When CaAuAs (P63/mmc) is measured, a = 4.378, c = 7.939 Å (hexagonal, powder XRD). PBEsol gives CaAuAs (space group P63/mmc) a lattice constant a of 4.385 Å, a lattice constant c of 7.860 Å, a density of 7.914 g/cm³ and a mean distance to the nearest neighbour of 2.756 Å.
BLYP predicts that CoAgAs4 (space group P21/c, no. 14) has a density of states within about 0.4 eV of the Fermi level of 0.473 states/eV per atom.
PBEsol predicts that BiSi3 (space group Im-3m, no. 229) (remark: doubtful) has a mean Fermi velocity of 8.960 10⁵ m/s.
PBE gives CsCl-type AuMg a density of states within about 0.2 eV of the Fermi level of 0.269 states/eV per atom and a mean Fermi velocity of 13.49 10⁵ m/s.
When GeO2 (P3121) is measured, the volume is 13.53 Å³/atom (diffraction). PBE predicts that α-quartz germania has a volume of 14 Å³ per atom.
PBE predicts that Ba3Ti2SnO9 (space group Cmmm, no. 65) ([100] axis strained uniaxially by +1.2%) has a mean electron effective mass of 2.37 electron masses.
LDA gives TiZr2O6 (space group Immm, no. 71) (external pressure of 10 GPa) a lattice constant a of 3.477 Å, a lattice constant b of 4.890 Å, a lattice constant c of 10.30 Å, a density of 6.189 g/cm³, a mean distance to the nearest neighbour of 2.075 Å and a shortest distance from Ti to its first shell of neighbours of 2.049 Å.
r2SCAN predicts that a sheet of InSbSeTe2 (in-plane εxx = εyy = +6%) (remark: doubtful) has an ionization potential of 5.8 eV.
PBEsol predicts that rutile nickel(II) fluoride ((001) in-plane biaxial strain of -0.8%) has a net magnetic moment of 0.0 μB per atom.
PBEsol gives In4GaNSb4 (space group Cm, no. 8) a formation energy of 0.0 eV per atom.
r2SCAN predicts that ordered AlP0.875As0.125 (space group Cm, no. 8) has a volume of 21 Å³ per atom.
PBE+U gives In2CrO5 (space group Cmcm, no. 63) a net magnetic moment of 0.2 μB per atom.